| Compound | Symmetry | System | experimental value | Theory | Remark | Result |
|---|---|---|---|---|---|---|
| GeC4Si3 | P3m1 | at 20 GPa | - | revPBE | - | harmonic mean of the directional hole effective masses 0.656 m0 |
| Sc3Ga2AlN6 | Cm | +0.8% biaxial strain in the (100) plane | - | PBEsol0 | - | computed band-gap energy 4.13 eV |
| AlSc2N3 | P-3m1 | - | - | PET-OMat-S (machine-learned potential) | - | mean atomic volume 10.5 Å3/atom |
| Li2O | Pn-3m | - | Li2O (antifluorite, Fm-3m): highest zone-centre phonon = 520 cm⁻¹ (powder, Raman spectroscopy) | PET-MAD-S 1.6 (machine-learned potential) | without LO-TO splitting | highest phonon wavenumber at q = 0 (without LO–TO splitting) 770 cm⁻¹ |
| CdZn3O4 | I-42m | on the lattice of MgZn3O4 | - | r²SCAN | - | harmonic mean of the directional hole effective masses 0.411 m0 |
| TaMo2N3 | P63/mmc | - | - | PBE+SOC | - | computed band-gap energy 0.00 eV |
| rutile TiO2 | P42/mnm | +1% biaxial strain in the (001) plane | - | revPBE | - | strain energy 2.015 meV/atom; mean in-plane stress (negative in compression) 2.927 GPa |
| TiS2 | P-3m1 | +3% biaxial strain in the (0001) plane | - | GGA-PBEsol | - | mean Fermi speed 2.810 10⁵ m/s |